Computed values

When Si<sub>7</sub>C (space group #146) is calculated with DFT (PBE), the energy of mixing from Si and C in the Ia-3 structure is 49.59 meV/atom.
We ran DFT (PBEsol) on In<sub>4</sub>Al<sub>2</sub>PAs<sub>5</sub> (space group #8) and found that its hole mass (harmonic mean over directions) is 0.078 m_e.
When neutral V_{Zn} (next to 4 Te) in Zn3SSeTe (space group P3m1) (supercell size: 36 atoms) is calculated with DFT (PBE), the mean outward shift of the defect site's first shell of neighbours is -0.263 Å and the largest shift of a host atom is 0.289 Å.
We ran DFT (r2SCAN) on a V<sub>Sc</sub>[0] center (6-fold site) in Sc<sub>3</sub>C<sub>2</sub>F (space group #164) (simulation box of 24 atoms) and found that its mean outward shift of the defect site's first shell of neighbours is 0.083 Å and its largest shift of a host atom is 0.084 Å.
When ordered W<sub>0.5</sub>Mo<sub>0.5</sub>N (space group #194) is calculated with DFT (PBE), the density of states within about 0.4 eV of the Fermi level is 0.386 states/eV per atom.
When FeNi<sub>2</sub> (space group #139) is calculated with EAM (force field), the shear modulus (Hill average) is 64.89 GPa, the Young's modulus (Hill average) is 170.6 GPa, the elastic constant C11 is 273.9 GPa, the elastic constant C12 is 51.75 GPa, the elastic constant C13 is 136.8 GPa and the elastic constant C33 is 181.3 GPa.
We ran DFT (PBE) on YInP<sub>2</sub> (space group #166) and found that its lowest optical phonon at the zone centre (negative if imaginary) is 82.84 cm⁻¹.
We ran DFT (PBE) on a Se<sub>S</sub>[0] center in ordered CdS<sub>0.5</sub>Se<sub>0.5</sub> (space group #166) (28-atom host supercell, chemical potentials taken from the elemental phases) and found that its formation energy is 0.1 eV.
We ran PET-MAD-S 1.6 (machine-learned potential) on marcasite iron ditelluride and found that its volume is 21 Å³/atom. Experiment gives it a volume of 21.44 Å³/atom (diffraction).
We ran PET-OMAD-S (machine-learned potential) on the (11-20) surface plane of PtSeTe (space group #164) (7.8 Å thick) and found that its surface energy is 0.9 J/m2.
When a sheet of rhombohedral diantimony triselenide (layer count 1) is calculated with optB88-vdW (remark: doubtful: it includes the strain energy of another functional's geometry), the cleavage energy is 0.4 J/m2.
When BAlAsSb (space group #8) is calculated with PET-OMat-S (machine-learned potential), the volume is 21 Å³/atom.